Computed values

| crystal | symmetry | system | functional | cell volume per atom [A^3/atom] | lab value |
|---|---|---|---|---|---|
| TaNb3P4 | P1 | ordered, space group P1, 44% unlike pairs | MACE-MPA-0 (machine-learned potential) | 15.5 | - |
| W2MoCrN4 | P-3m1 | -1% [0001] uniaxial strain | SevenNet-0 (machine-learned potential) | 9.9 | - |
| La5Sn3 | P63/mcm | +2% biaxial strain in the (10-10) plane | MACE-MPA-0 (machine-learned potential) | 34.6 | - |
| Sn2Si3 | R3m | - | GFN1-xTB (tight binding) | 26.1 | - |
| h-boron nitride | P63/mmc | -0.8% [11-20] uniaxial strain | GFN1-xTB (tight binding) | 9.1 | unstrained BN (P63/mmc): volume = 9.04 Å³/atom (diffraction) |
| SrCaSn2O6 | P4/mmm | - | GGA-PBEsol | 13.2 | - |
| beta-Si3N4 | P63/m | +0.75% uniaxial strain along [0001] | GGA-PBE | 10.7 | unstrained Si3N4 (P63/m): volume = 10.42 Å³/atom (diffraction) |
| NbW3 | Cmmm | - | MACE-MPA-0 (machine-learned potential) | 16.5 | - |
| Pd3Cd3Sb2 | Pm | +2% biaxial strain in the (010) plane | LDA | 19.0 | - |
| InGa5Sc2N8 | P-42m | - | GGA-PBEsol | 12.5 | - |
| NbSnO4 | Cmmm | at p = 3 GPa | GGA-PBEsol | 11.9 | - |
| selenium | P3121 | +1% [0001] uniaxial strain | PBE+D3(BJ) | 24.4 | unstrained Se (P3221): volume = 27.10 Å³/atom (diffraction) |
| Co3Fe | C2/m | - | SevenNet-0 (machine-learned potential) | 11.1 | - |
| Ge3Si | R-3m | (0001) biaxial strain, ε = +1% | r²SCAN | 22.5 | - |
| Hg8STe7 | Pmmm | - | optB88-vdW | 28.2 | - |
| WMoO6 | Amm2 | - | GGA-PBEsol | 14.0 | - |